Simulation summary

r²SCAN predicts that O5Tl4W (I4, no. 79) has a modulus of rigidity (G) of 20 GPa and a Young's modulus of 51 GPa.
r²SCAN gives Ba3CaNaS4Si (I-4, no. 82) a ρ_calc of 3.58 g/cm3, an energy above the convex hull of competing phases of 60 meV/atom and a cohesive energy of 4.48 eV/atom.
HSE06 gives CuKO5Te (P21/m, no. 11) a calculated electronic band gap of 2.47 eV.
r²SCAN+rVV10 predicts that MgPt3 (I4/mmm, no. 139) has a modulus of rigidity (G) of 84 GPa and a Young's modulus of 223 GPa.
r²SCAN predicts that Ba2Sc2O5 (Cmmm) has a formation energy from the elements of -3.40 eV/atom.
r²SCAN+rVV10 gives the (001) surface of Cs2ZrO3 (Cmce) a surface energy of 0.35 J/m^2.
r²SCAN predicts that B16Hg4Sc9 (P-6m2, no. 187) has a formation energy from the elements of -0.77 eV/atom.
HSE06 predicts that β-gallium oxyhydroxide has a cell volume per atom of 7.9 Å^3/atom. Experimentally, GaO(OH) (Pnma) has a volume of 8.21 Å³/atom (303 K, diffraction).